crystal; symmetry; system; theory; remark; volume [Å³/atom]; lab value
hexagonal SrPdAs; P6₃/mmc, no. 194; -; HSE03+SOC; -; 23.8; -
zinc-blende indium monobismuthide; -; -; LDA; -; 36.3; InBi (P4/nmm): volume 29.88 Å³/atom (diffraction)
trigonal Ru₃AgNi₂; P3m1, no. 156; -; HSE06; doubtful; 13.5; -
trigonal Ru₂Al; P-3m1, no. 164; -; HISS; not the ground state; 13.4; -
rock-salt yttrium(III) phosphide; Fm-3m, no. 225; -; vdW-DF3-opt1; -; 22.2; volume 22.57 Å³/atom (diffraction)
monoclinic B₅P₂AsBi₂; C2, no. 5; at 20 GPa; PBEsol; -; 13.1; -
monoclinic GaAl₂BP₄; Pm, no. 6; -; HSE06; -; 18.0; -
rhombohedral InGa₃P₃Sb; R3m, no. 160; -; PBEsol; -; 23.4; -
monoclinic Sn₂CdO₂Cl₂; C2/m, no. 12; -; LDA; -; 19.7; -
orthorhombic HgPb₂Sn₂Te₅; Imm2, no. 44; -; SevenNet-l3i5 (machine-learned potential); -; 33.2; -
orthorhombic PbSi₇; Cmm2, no. 35; -; GFN1-xTB (tight binding); -; 25.4; -
trigonal SbB₃P₂As₂; P3m1, no. 156; -; SevenNet-l3i5 (machine-learned potential); -; 15.7; -
rhombohedral BaRh₂Cd; R-3m, no. 166; -; r²SCAN; -; 25.5; -
monoclinic K₃Bi₃Te₂SSe₃; Cm, no. 8; -; HSE06; -; 32.2; -
rhombohedral CdMg₄S₂Se₃; R3m, no. 160; -; MACE-MPA-0+D3(BJ) (machine-learned potential); -; 25.2; -
tetragonal Rh₃CuAl₄; P4/mmm, no. 123; -; HSE06; -; 13.1; -